At the PBEsol+D3(BJ) level, the (100) surface of Ca6Mg5Al (space group Immm) (8.2 Å film) shows a density of states within about 0.2 eV of the Fermi energy of 0.868 states/eV per atom.
At the HSE06 level, Fe2Co3Ni4 (space group C2/m) shows a calculated VBM–CBM gap of 0.00 eV.
According to r²SCAN, a v(Al)^{×} center (8-fold site) in RhCu2Al3 (space group P-3m1) (supercell size: 36 atoms, reference: pure elements) (remark: doubtful) has a formation energy E_f of 1.72 eV.
At the GGA-PBEsol level, Ta5Si3N (space group P6_3/mcm) shows a density of states within about 0.4 eV of the Fermi energy of 0.364 states/eV per atom.
At the MS-B86bl level, HfTi2Te6 (space group P-31c) shows a calculated VBM–CBM gap of 0.00 eV.
According to HSE06, a v(Sc)^{×} center (14-fold site) in Sc4Rh2PtGa (space group R-3m) (periodic cell with 32 atoms) has a density of states within about 0.4 eV of the Fermi energy of 0.393 states/eV per atom.
At the PET-OMat-S (machine-learned potential) level, a Ru(Co) center (13-fold site) in Ti5Co4Pd (space group P4/mmm) (1-in-16 replacement) shows a substitutional energy of -0.62 eV.
According to GGA-PBEsol, an O(i)^{×} center in Rb4IrO4 (space group C2/m) (periodic cell with 36 atoms) (remark: doubtful: the moment doesn't fit the electron count, so bands are partly filled on this k-mesh) has a net spin magnetization integrated over the cell of 11.22 Bohr magnetons and a maximum local spin moment of 1.206 Bohr magnetons.
At the r²SCAN+rVV10 level, MgYScAl (space group F-43m) (remark: doubtful: it includes the strain energy of another functional's geometry) shows a ΔE_f of -0.32 eV/atom.
According to r²SCAN, a v(Mg)^{×} center in SrMg2Sn4 (space group P-1) (periodic cell with 28 atoms) has an average displacement of first-nearest-neighbor atoms away from the defect site of -0.020 Å and a displacement d_max of the most displaced host atom of 0.290 Å.
At the GGA-PBEsol level, LiCu3MnS4 (space group P-43m) shows a density of states within about 0.4 eV of the Fermi energy of 0.437 states/eV per atom, a spin polarization around the Fermi energy of 95.77 % and a maximum local spin moment of 2.790 Bohr magnetons.
At the HSE06 level, a Ga(In) center (site 1 of 5) in In5Al2Sb7 (space group Cm) (1-in-15 replacement) (remark: doubtful: it includes the strain energy of another functional's geometry) shows a substitutional energy of -0.03 eV.
At the r²SCAN level, a neutral O vacancy (next to 1 Ir and 2 Sc) in Sc2IrCrO8 (space group Cmmm) (24-atom cell) (remark: doubtful) shows an average displacement of first-nearest-neighbor atoms away from the defect site of 0.189 Å and a displacement d_max of the most displaced host atom of 0.221 Å.
At the HSE06 level, a neutral Al vacancy (site 2 of 2) in Ba2RuAlO6 (space group R-3m) (40-atom cell) (remark: not the ground state) shows a calculated largest gap near E_F of 0.840 eV, a calculated HOMO-LUMO gap of 0.000 eV, a net spin magnetization integrated over the cell of 9 Bohr magnetons and a maximum local spin moment of 2.042 Bohr magnetons.
According to r²SCAN+D3(BJ)-ATM, the (001) surface of CsVSe2 (space group C2/c) (10.6 Å film) has a maximum local spin moment of 1.943 Bohr magnetons.
At the HSE06 level, a v(Ba)^{×} center in Ba2HfFeO6 (space group Fm-3m) (supercell size: 30 atoms, reference: pure elements) (remark: doubtful: it includes the strain energy of another functional's geometry) shows a formation energy E_f of 9.35 eV.
At the HSE06+D3(BJ) level, a two-dimensional crystal of Mo3S2Se3Te (space group Cm) (layer count 1) (remark: doubtful) shows an electron affinity (EA) of 3.47 eV.
At the GGA-PBEsol level, MgY2Cu2 (space group P4/mbm) shows a cell volume per atom of 20.8 A^3/atom. Experiment gives MgY2Cu2 (P4/mbm) a volume of 21.76 Å³/atom (diffraction).
According to HISS, a Zr(V)^{×} center in ZrVO4 (space group P2/c) (periodic cell with 24 atoms) (remark: doubtful) has a calculated largest gap near E_F of 3.852 eV.
According to PET-OMat-S (machine-learned potential), Si substituting for Ga in Cu2InGaO4 (space group P-3m1) (1 in 4) has a substitutional energy of -0.23 eV.
At the r²SCAN level, a Zr(Ti) center in TiW2 (space group Fd-3m) (1-in-8 replacement) shows a lattice parameter a of 7.473 Å, an average distance from the impurity site to the 16 nearest atoms of 3.149 Å and a relative change in volume per atom of 0.998 %.
According to r²SCAN, L12 TbTl3 (remark: not the ground state) has a ΔE_f of -0.17 eV/atom. As measured, it has a formation enthalpy of -0.3695 eV/atom (AuCu3 type, 298 K, DTA).
According to r²SCAN, a Li(i)^{×} center in MgHgZn4S6 (space group P3m1) (supercell size: 36 atoms, reference: pure elements) has a formation energy E_f of 0.16 eV.
According to SevenNet-l3i5+D3(BJ) (machine-learned potential), Ca3N2 (space group P-3m1) has a cell volume per atom of 16.8 A^3/atom.
According to r²SCAN+SOC, a Ta(W) center (site 2 of 2) in W2Mo7Pt3 (space group Pm) (1-in-4 replacement) (remark: doubtful: it includes the strain energy of another functional's geometry) has a substitutional energy of -0.60 eV.
According to GGA-PBEsol, Sc7Ge2Te2 (space group Imm2) has a ΔE_f of -0.88 eV/atom.
According to r²SCAN, the (100) surface of TiNb4 (space group C2/m) (13.4 Å film) has a surface energy γ of 2.51 J m-2.
At the rMS-RPBEl level, a Sc(Al)^{×} center in ScPt3Al2 (space group P6_3/mmc) (supercell size: 48 atoms, reference: pure elements) (remark: doubtful: it includes the strain energy of another functional's geometry) shows a formation energy E_f of 0.40 eV.
At the GGA-PBEsol level, Y2IrNi (space group P21/m) shows a density of states within about 0.2 eV of the Fermi energy of 0.594 states/eV per atom.
At the GGA-PBEsol level, Y4AsTe3 (space group I4/mmm) shows a B_0 of 70 GPa.
At the optPBE-vdW level, P substituting for S (site 5 of 10) in W4MoS10 (space group R3m) (1 in 30) shows a calculated HOMO-LUMO gap of 0.000 eV.
At the SevenNet-0 (machine-learned potential) level, the (110) surface of CrMnIrSi (space group F-43m) (6.2 Å film) shows a surface energy γ of 1.49 J m-2.